When Bi2Te3 (R-3m) is measured, the smallest direct gap is 0.18 eV. Calculations on rhombohedral Bi2Te3 (R-3m) with HSE06+D3(BJ) yield a calculated min. direct gap of 0.841 eV.
With DD-r2SCANH, we obtain for NaLi3Se2 (P-4m2) a calculated min. direct gap of 4.854 eV.
Calculations on Sb2OSeS (P1) with DFT (LDA) (remark: doubtful: the cells may differ in a second way, such as a distortion that only some of them made, so their differences needn't come from the stated change) yield a calculated min. direct gap of 0.391 eV.
With SG4, we obtain for CsYO₂ (No. 166) a calculated min. direct gap of 2.678 eV.
When unstrained SiC (cubic, F-43m) is measured, the smallest direct gap is 6.0 eV (300 K). With DFT-HSE06, we obtain for SiC (C2/m) (-2.4% uniaxial strain along [100]) a calculated min. direct gap of 1.528 eV, a strain energy of 8.710 meV atom⁻¹ and an axial stress under uniaxial loading (tensile positive) of -10.90 GPa.
Experiment gives RbBe2BO3F2 (R32) an optical gap of 8.18 eV (UV absorption edge). With HSE06@PBE, we obtain for RbBe₂BO₃F₂ (No. 155) a calculated min. direct gap of 7.929 eV.
With DFT-HSE06, we obtain for Na3HF2 (P-3m1) a calculated min. direct gap of 6.518 eV and a harmonic mean of the directional hole effective masses of 1.708 m_e.
With DD-RSH-CAM, we obtain for LuTaO₄ (No. 13) (+0.8% uniaxial strain along [010]) a calculated min. direct gap of 7.452 eV.
Calculations on SnPbScI₇ (No. 8) with DFT-HSE06 yield a calculated min. direct gap of 2.594 eV.
With r2SCANh, we obtain for Cs₂NaIrCl₆ (No. 225) (+1.6% uniaxial strain along [110]) a calculated min. direct gap of 2.814 eV.
Calculations on Mg₂NCl (No. 194) with evGW@r2SCAN yield a calculated min. direct gap of 4.557 eV.
With DFT-r2SCAN, we obtain for Sc₂AlGaN₄ (No. 12) (+2.4% biaxial strain in the (001) plane) a calculated min. direct gap of 1.890 eV.
With DFT-PBEsol, we obtain for InSbF₆ (No. 12) (+1.5% shear strain between [100] and [010]) a calculated min. direct gap of 3.425 eV.
Calculations on Mg2Zn3S5 (R3m) (+3.38% shear strain between [1-100] and [11-20]) with DFT-HSE06 yield a calculated min. direct gap of 3.428 eV, a strain energy of 2.092 meV atom⁻¹ and a shear stress of 0.943 GPa.
With DFT-HSE06, we obtain for Ca₂NH (No. 166) a calculated min. direct gap of 2.940 eV.
With GLLB-SC, we obtain for GaAlN₂ (No. 123) (-1.5% uniaxial strain along [100]) a calculated min. direct gap of 3.517 eV.